Computed values

1. wurtzite ZnS (P6_3mc, no. 186), +1% [0001] uniaxial strain: HSE06@PBE calculated smallest direct gap 3.148 eV; vs measured: unstrained ZnS (2H, P63mc): band gap = 3.91 eV (2 K, gap at Gamma)
2. K4PtNiH4 (P4/mmm, no. 123), -1% [110] uniaxial strain: B3LYP calculated smallest direct gap 1.467 eV
3. TaVO5 (Pmn2_1, no. 31): HSE06 calculated smallest direct gap 3.279 eV
4. CsKMgSe2 (P-4m2, no. 115), at 3 GPa: LDA+SOC calculated smallest direct gap 1.845 eV
5. BaSrTi2O6 (R3m), +2% biaxial strain in the (0001) plane, other dimensions held: r2SCANh calculated smallest direct gap 3.552 eV; vs measured: BaSrTi2O6 (alloy, Pm-3m): smallest direct gap = 3.96 eV (film, optical transmittance)
6. AgI (Fm-3m): MS2 calculated smallest direct gap 2.888 eV; vs measured: AgI (wurtzite, P63mc): band gap = 2.8 eV (300 K)
7. Ge3Si (P-6m2, no. 187), ε = +2% along [0001], all other strain components zero: HSE06 calculated smallest direct gap 1.009 eV
8. Sn2Ge2SeTe3 (Pm, no. 6), -1.5% [100] uniaxial strain: HSE06@PBE calculated smallest direct gap 0.688 eV
9. Sc2Ga2AlN5 (R-3m, no. 166): LAK calculated smallest direct gap 2.514 eV
10. CdAl2O4 (Pnma, no. 62): HSE06 calculated smallest direct gap 4.033 eV
11. Cu2TaNbO6 (R3, no. 146): PBEsol calculated smallest direct gap 0.556 eV
12. Cs2CuInCl6 (Fm-3m, no. 225): r2SCAN (remark: doubtful: the gap is so narrow that the bands may be crossed or inverted) calculated smallest direct gap 0.084 eV
13. Sr2Bi2O5 (P21/c), on the lattice of Ba2Bi2O5: HSE06@PBE calculated smallest direct gap 3.215 eV
14. Mg5ZnO6 (R3, no. 146): HSE06@PBE calculated smallest direct gap 4.462 eV
15. Pb2SSe, ultrathin sheet, uniaxial strain εyy = -2%, y in-plane and ⊥ shortest lattice vector: HSE06@PBE calculated smallest direct gap 1.780 eV
16. Al4TeSe2S (P3, no. 143), biaxial ε∥ = -1%, (0001) plane: HSE06@PBE calculated smallest direct gap 1.866 eV
17. Bi3SbSe6, sheet, +2% uniaxial strain in its plane, at right angles to a shortest lattice vector: PBE0@PBE calculated smallest direct gap 2.059 eV
18. wurtzite LiF (P63mc), +2% biaxial strain in the (11-20) plane, other dimensions held: GW (G0W0 from PBE) calculated smallest direct gap 11.82 eV; vs measured: unstrained LiF (Fm-3m): band gap = 13.7 eV (single crystal, optical absorption)
19. InGa3Se4 (P3m1): HSE06@PBE calculated smallest direct gap 1.288 eV
20. K2TeCl6 (Fm-3m, no. 225), at 1 GPa: HSEsol calculated smallest direct gap 3.341 eV
21. sellaite (MgF2): PBE calculated smallest direct gap 6.816 eV; vs measured: optical gap = 11.8 eV (single crystal)
22. BiSbS3, sheet: HSE06 calculated smallest direct gap 1.686 eV
23. As2O3 (Fdd2, no. 43): PBE+D4 calculated smallest direct gap 3.658 eV; vs measured: As2O3 (monoclinic, P21/c): band gap = 4.0 eV
24. LiCo2GaO4 (C2/m, no. 12), biaxial ε∥ = +3%, (001) plane: r2SCAN (remark: doubtful: the gap is so narrow that the bands may be crossed or inverted) calculated smallest direct gap 0.061 eV